Computed values

According to DFT (PBE), TaInO2 [P-6m2] has a computed band gap of 0.00 eV.

At the rVV10 level, cubic PbTiO3 [Pm-3m, #221] (starting symmetry: Pmmm) shows a relative energy vs. the Pm-3m polymorph of 0.00 meV per atom.

According to revPBE+D3(BJ), AlN [P-6m2, #187] has an average volume per atom of 8.6 Å³ per atom. When AlN (P63mc) is measured, the volume is 10.43 Å³/atom (diffraction).

At the DFT (PBE) level, GeSi4 [R3m] (-0.75% biaxial strain in the (0001) plane) shows a directionally averaged hole effective mass (harmonic mean) of 0.195 m0.

According to PBE+U, K2Mn2Ge2O7 [P-31m] has a lattice parameter a of 5.407 angstrom and a cell parameter along the c axis of 6.979 angstrom.

According to rVV10, SnGeSb4S8 [R-3m, #166] has a crystal density of 4.505 g/cc, an average distance from each atom to its closest neighbor of 2.762 angstrom, a lattice parameter a of 3.983 angstrom, a cell parameter along the c axis of 75.24 angstrom and an average S-site bond length (first coordination sphere) of 2.833 angstrom.

According to r2SCAN meta-GGA, Hf2PtNiGe2 [P-4m2, #115] (remark: without LO-TO splitting) has a highest phonon wavenumber at q = 0 (without LO–TO splitting) of 241 1/cm.

At the LAK level, Sn2GeSi5 [Cmm2, #35] shows a computed direct gap E_g,dir of 0.670 eV.

At the PET-OMat-S (machine-learned potential) level, hcp Ge [P63/mmc, #194] shows a lowest optical phonon frequency at Γ (imaginary shown as negative) of 95.26 1/cm.

According to DFT (PBE), Ge2As2Te5 [P-3m1, #164] (under an applied pressure of 2 GPa) has a computed direct gap E_g,dir of 0.174 eV.

At the rVV10 level, Ge2C3 [R3m, #160] shows an average volume per atom of 11.6 Å³ per atom.

At the DFT (PBEsol) level, a 2D form of NbTe2 shows a lowest optical phonon frequency at Γ (imaginary shown as negative) of 105.9 1/cm.

At the DFT-LDA level, wurtzite InP shows an average volume per atom of 24.6 Å³ per atom. Experimentally, InP (F-43m) has a volume of 25.03 Å³/atom (diffraction).

At the PET-OMat-S (machine-learned potential) level, Ca2SbTaO6 [I4/m, #87] (under an applied pressure of 2 GPa) shows an average volume per atom of 13.7 Å³ per atom.

At the Stillinger-Weber (force field) level, HgZnSeTe [Pmm2, #25] (remark: without LO-TO splitting) shows a highest phonon wavenumber at q = 0 (without LO–TO splitting) of 302 1/cm.

At the r2SCAN meta-GGA level, rutile VO2 [P42/mnm, #136] (+1.6% biaxial strain parallel to (100)) shows a near-Fermi-level density of states (DOS, window half-width ≈ 0.2 eV) of 0.461 states/eV per atom, a spin polarization ratio near the Fermi energy of 100 % and a max. atomic spin moment m_s of 1.118 μB.